First-principles data

cubic SrSnO3 | LDA | mean electron mass 0.17 electron masses
cesium rubidium tin iodide (CsRbSnI6) (F-43m, #216), uniaxial strain ∥ [111]: +1.5% | PBEsol | lattice constant a 11.54 Å | density 4.742 g/cm³ | mean distance to the nearest neighbour 3.134 Å | shortest distance from I to its first shell of neighbours 2.871 Å | longest distance from I to its first shell of neighbours 2.871 Å | mean transverse strain -0.311 %
lead zirconium hafnium oxide (Pb2ZrHfO6) (Pmm2, #25) | PBE (remark: doubtful) | hole mass (harmonic mean over directions) 0.611 m_e
iron antimonide (FeSb2) (Pnnm, #58) | revPBE | calculated band gap 0.00 eV [lab value: band gap = 0.03 eV (marcasite, single crystal, electrical resistivity)]